Calculated properties

DFT-PBE gives tetragonal Ba$_4$PbHf$_5$O$_{15}$ in P4/mmm a volume of 15 Å³ per atom. DFT-PBE gives NaAlH4 in I41/a a volume of 12 Å³ per atom. Measurements on it find a volume of 11.92 Å³/atom (diffraction). PET-OMAD-S (machine-learned potential) gives GaAs in P63/mmc a bulk modulus of 76 GPa. Experimentally, GaAs (cubic, F-43m) has a bulk modulus of 75 GPa. DFT-PBE predicts that minium (Pb$_3$O$_4$) (ε_[100] = -1%, uniaxial) has a theoretical band gap of 1.1 eV. Measurements on unstrained Pb3O4 (red lead, P42/mbc) find a band gap of 2.25 eV. MS2 gives B2 ZrRu in Pm-3m (at 5 GPa) a density of states within about 0.2 eV of the Fermi level of 0.272 states/eV per atom and a mean Fermi velocity of 7.265 10⁵ m/s. PBE+D3(BJ) gives NbPtSe4 in No. 10 (lattice parameters set to VPtSe4 values) a mean distance to the nearest neighbour of 2.541 Å and a mean distance from the Nb site to its 6 nearest neighbours of 2.581 Å. HSEsol predicts that Ga3AlP2As2 in Cm (+1.5% uniaxial strain along [001], other dimensions held) has a theoretical band gap of 1.7 eV. DFT-PBE predicts that HfMoSe8V2 in Cmmm has a density of states within about 0.4 eV of the Fermi level of 0.678 states/eV per atom, a spin polarisation near the Fermi level of 28.71 % and a largest spin moment on one atom of 1.311 μB. DFT-PBE gives tetragonal NbZrCrN$_3$ in I4mm (-0.5% (001) biaxial strain) a theoretical band gap of 0.0 eV. rev-vdW-DF2 gives monoclinic AgCu$_3$Ru$_2$S$_6$ in C2/m a density of states within about 0.4 eV of the Fermi level of 0.728 states/eV per atom. optB88-vdW predicts that NbP in I41md (-1.5% uniaxial strain along [001]) has an energy relative to the unstrained cell of 2.272 meV/atom and a uniaxial stress, positive in tension of -2.622 GPa. DFT-PBEsol predicts that cubic Cu$_2$O in Pn$\bar{3}$m has a hole mass (harmonic mean over directions) of 0.356 m_e. Experimentally, Cu2O (Pn-3m) has a hole mass of 0.58 m_e (cyclotron resonance). DFT-PBEsol gives trigonal Mg$_2$ZnO$_3$ in P$\bar{3}$m1 (+0.5% (11$\bar{2}$0) biaxial strain) a volume of 10 Å³ per atom. DFT-PBEsol gives trigonal HfSi$_2$C$_3$ in P3m1 (keeping the TiSi$_2$C$_3$ lattice) a mean distance to the nearest neighbour of 1.881 Å and a mean distance from the Hf site to its 4 nearest neighbours of 2.059 Å. r²SCAN+rVV10 predicts that AuInTe2 in P-6m2 has a theoretical band gap of 0.0 eV. MACE-MPA-0 (machine-learned potential) gives monoclinic Ga$_2$Al$_2$N$_3$P in Pm a formation energy of -0.7 eV per atom. DFT-PBE predicts that ScNbO4 in P-4m2 (at 6 GPa) has a change in volume of -3.389 %. r²SCAN+rVV10 predicts that trigonal ordered Ge$_{0.5}$Sn$_{0.5}$S$_{1.5}$Se$_{0.5}$ in P3m1 (-3% (0001) biaxial strain) has a volume of 21 Å³ per atom. MACE-MPA-0 (machine-learned potential) gives tetragonal Fe$_2$As in P4/nmm a volume of 13 Å³ per atom. Experimentally, Fe2As (P4/nmm) has a volume of 13.10 Å³/atom (diffraction). optB88-vdW gives B-Ta2O5 in C2/c an electron effective mass of 1.94 electron masses. PET-OMAD-S (machine-learned potential) gives GeSi2N4 in Pm a volume of 11 Å³ per atom. DFT-PBE predicts that monoclinic PbGeSi$_2$O$_8$ in Pm has an electron effective mass of 0.31 electron masses. PBE+D3(BJ) predicts that romarchite (SnO) (+2.4% (001) biaxial strain) has an energy relative to the unstrained cell of 9.236 meV/atom and a mean in-plane stress, positive in tension of 3.631 GPa. HSE03 gives alpha-FeSO$_4$ in Cmcm (+2.4% axial strain along [100] at fixed cross-section) a magnetic moment of 0.7 μB per atom. DFT-r2SCAN gives HfZr2SiO8 in Cm a volume of 13 Å³ per atom. HSE06@PBE gives vacancy-ordered double perovskite Rb2SnBr6 in Fm-3m (at 1 GPa) a theoretical smallest direct gap of 2.016 eV. DFT-PBEsol predicts that tetragonal ordered MgZr$_{0.5}$Ti$_{0.5}$O$_3$ in P4/mmm has an electron effective mass of 0.27 electron masses. DFT-r2SCAN predicts that TiPt2NiSi4 in Pm (remark: doubtful: it includes the strain energy of another functional's geometry) has a formation energy of -0.5 eV per atom. DFT (LDA) gives a sheet of GeS a lowest optical phonon at the zone centre (negative if imaginary) of 77.35 cm⁻¹. HSE06@PBE predicts that tetragonal ordered CdSe$_{0.2}$Te$_{0.8}$ in I$\bar{4}$ (ε_[110] = +4.5%, uniaxial) has a theoretical band gap of 1.3 eV. Measurements on unstrained CdSe0.2Te0.8 (alloy, F-43m) find a band gap of 1.43 eV (photoluminescence). DFT-PBEsol predicts that orthorhombic ordered In$_{0.5}$Ga$_{0.5}$As in Pmn2$_1$ has a volume of 25 Å³ per atom. DFT-PBE gives tetragonal Ir$_5$Sn$_7$ in I4mm (-3% (001) biaxial strain) an energy relative to the unstrained cell of 34.41 meV/atom and a mean in-plane stress, positive in tension of -9.621 GPa.